CdS [P63/mmc] was studied in PBEsol (remark: without LO-TO splitting), where its highest zone-center phonon equals 264 cm-1. In experiments on CdS (F-43m), the highest zone-centre phonon is 246 cm⁻¹ (film, 4.1 nm, 100 K, in situ resonant Raman).
Within PBE, AgI2Rb [P-3m1] is found to have a volume of 38.8 Å³/atom.
Within PBE+D3, AuLiO [I4/mmm] is found to have an elastic Debye temperature of 230.2 K.
Within LDA, FeGe2Mn [P21] (uniaxially strained by +1.6% along [100], zero transverse strain) is found to have a magnetic moment of 0.75 μB/atom.
Within LDA, B8CrFe [P2/m] (-1.2% equibiaxial strain in (001)) (remark: doubtful: the average over energy may be far from the value at the Fermi level itself, and can even change the other way) is found to have a density of states within about 0.2 eV of the Fermi level of 0.229 states/eV per atom.
CdMg3S3Te [P3m1] was studied in PBEsol, where its electron effective mass equals 0.20 m_e.
In8TeS3Se4 [P3m1] was studied in r²SCAN+D3(BJ), where its hole mass (harmonic mean over directions) equals 0.333 m_e.
Within AM05, AlB2N3 [Cmc21] (4 GPa) is found to have a hole mass (harmonic mean over directions) of 1.262 m_e.